crystal  space group  functional  result  observed
MgAu(CN)₃  C2/m  r2SCAN  formation energy 0.02 eV/atom  -
Cs₂ReO₂F₄  C2/m  r2SCAN  computed E_gap 1.87 eV  -
BaSn₂Cl₆  C2/m  optB86b-vdW  formation energy -1.70 eV/atom  -
K₂Ga₃  I4/mmm  r²SCAN+rVV10  formation energy -0.23 eV/atom  -
IrCuBe₂  Fm-3m  r2SCAN  density 11.14 g cm⁻³; E_coh per atom 5.07 eV/atom; D(EF) 0.28 per eV per atom  -
HfGeBr₆  P312  HSE06+D3  total magnetic moment per atom 0.00 μB/atom  -
AlO(OH)  Pmn21  r2SCAN  shear modulus μ 147 GPa; E 343 GPa  shear modulus = 145.2 GPa (single crystal, Brillouin scattering)
FePd₂Au  I4/mmm  r2SCAN  V/N 15.0 Å3/atom  -
AlOI (aluminum oxyiodide)  Pca2₁  PBE  formation energy -1.90 eV/atom  -
Lu₃GaO₆  Cmc2₁  LDA  V/N 12.0 Å3/atom  -
Cs6Ni2O7  P-1  r²SCAN+rVV10  total magnetic moment per atom 0.00 μB/atom  -
Ni₁₂GaSi₆  R-3m  PBE  formation energy -0.34 eV/atom  -
MnPtSi  Pnma  PBE  formation energy -0.53 eV/atom  -
Cs₄Fe₂O₃Te₂  P-3m1  r²SCAN+rVV10  total magnetic moment per atom 0.00 μB/atom  -
NiNbCl6  P312  r²SCAN+U  formation energy -1.31 eV/atom  -
Rb2LiFeO4  Cmc21  r²SCAN+U  density 3.76 g cm⁻³; energy above the convex hull of competing phases 22 meV/atom  -
La₂Ti₂Ge₂O₁₁  Cm  HSE06  computed E_gap 4.25 eV  -
Rb₂HgF₄  R3m  HSE06  formation energy -2.24 eV/atom  -
Mg₃V₂O₅  C2/m  r2SCAN  max. atomic moment 2.12 Bohr magnetons; magnetic polarization J 0.00 T; E(lowest non-FM order) − E(FM) -299.7 meV per magnetic atom  -
K₂Pt  Fm-3m  r2SCAN  formation energy -0.03 eV/atom  -
Ba3Mn4Pd2As6  I4/mmm  r2SCAN  density 6.17 g cm⁻³; energy above the convex hull of competing phases 24 meV/atom; E_coh per atom 3.88 eV/atom; D(EF) 0.25 per eV per atom  -
AlSeBr  Pca2₁  DD-RSH-CAM with spin-orbit coupling  computed DD-RSH-CAM direct–fundamental gap difference Eg,dir − Eg 0.00 eV  -
Ba₃I₅Cl  P2/m  PBE  formation energy -1.94 eV/atom  -
NbSe2Cl2  P-1  r²SCAN+rVV10  density 4.49 g cm⁻³; energy above the convex hull of competing phases -9 meV/atom; E_coh per atom 4.13 eV/atom  -